When indium phosphide (InP) is calculated with GFN1-xTB (tight binding), the volume is 26.7 Å³/atom. Measurements on it find a volume of 25.03 Å³/atom (diffraction).